compound & space group & case & theory & remark & calculated bandgap energy [eV] & experiment \\
\hline
TaZr2C3 & P-6m2 & - & DFT-r2SCAN & - & 0.00 & - \\
CuCl & I41/amd & - & DFT-HSE06 & - & 2.73 & CuCl (F-43m): band gap 3.4 eV (direct) \\
ordered AlSb$_{0.25}$As$_{0.75}$ & #215 & - & LDA+SOC & - & 0.50 & - \\
wurtzite aluminum nitride & #186 & - & HSE06@PBE & - & 5.54 & band gap 6.2 eV (2H, direct) \\
MnSnCl$_{6}$ & #146 & - & DFT-HSE06 & - & 3.18 & - \\
TiSn3S2Se6 & P3m1 & at 1.5 GPa & PBE0 & doubtful: the step to a band edge, which was taken from another method's bands, may not hold here & 1.32 & - \\
CrNbMo2C2 & P3m1 & - & DFT-PBEsol & - & 0.00 & - \\
ordered Mn$_{3}$Sn$_{0.5}$Ge$_{0.5}$C & #123 & ε_[001] = +2%, uniaxial & DFT-PBE & - & 0.00 & - \\
Pb2CoZnS4 & P4/mmm & at 1 GPa & BLYP & - & 0.00 & - \\
ordered In$_{0.25}$Al$_{0.75}$As & #38 & - & HSE06@PBE & - & 1.91 & - \\
CdHgS2 & P-4m2 & -1% uniaxial strain along [110] & PBE0@PBE & - & 1.85 & - \\
Ba$_{2}$BiTaO$_{6}$ & #148 & +0.8% biaxial strain parallel to (0001) & B3LYP+D3(BJ)-ATM & - & 4.02 & Ba2BiTaO6 (R-3): band gap 3.2 eV (film, 40 nm, optical absorption) \\
Pt$_{6}$Ge$_{2}$Si & #174 & - & DFT (LDA) & - & 0.00 & - \\
Mg2STe & P3m1 & - & HSEsol & - & 2.35 & - \\
Ga3Al3PAs5 & P3m1 & on the lattice of In3Al3PAs5 & DFT (LDA) & - & 0.22 & - \\
rutile ZnF2 & P42/mnm & - & DFT-PBEsol & - & 3.39 & band gap 7.0 eV \\
AlPN$_{2}$ & #160 & - & PBE0@PBE & - & 1.48 & - \\
W2MoSi6 & C222 & +0.5% biaxial strain in the (001) plane & DFT-PBE & - & 0.00 & - \\
Ca$_{4}$PSbO & #107 & -0.8% biaxial strain parallel to (001) & r²SCAN+rVV10 & - & 1.44 & - \\
BaS & P63/mmc & +2.4% uniaxial strain along [1-100], other dimensions held & WC & - & 2.26 & unstrained BaS (Fm-3m): band gap 4.0 eV \\
NbVO$_{5}$ & #62 & +2.4% biaxial strain parallel to (001) & DFT-PBEsol & - & 1.84 & - \\
Ti5SiN8 & F-43m & +2% biaxial strain in the (001) plane & DFT-PBE & - & 0.31 & - \\
InGaAlP$_{3}$ & #156 & ε_[1$\bar{1}$00] = -1.5%, uniaxial & HSE06@PBE & - & 1.72 & - \\
NbMoCN & #5 & -3% biaxial strain parallel to (001) & DFT-PBE & - & 0.00 & - \\